Na3HoCl6 (No. 14); GGA-PBEsol; volume: 24.6 Å^3/atom; vs measured: volume = 25.39 Å³/atom (293 K, diffraction)
Tl2ZnF4 (No. 139); r²SCAN; volume: 16.8 Å^3/atom
Cs3SbTe3 (R3m); GGA-PBEsol; volume: 45.3 Å^3/atom
ordered Hg0.5Zn0.5Te (No. 31); r2SCAN+rVV10; volume: 31.2 Å^3/atom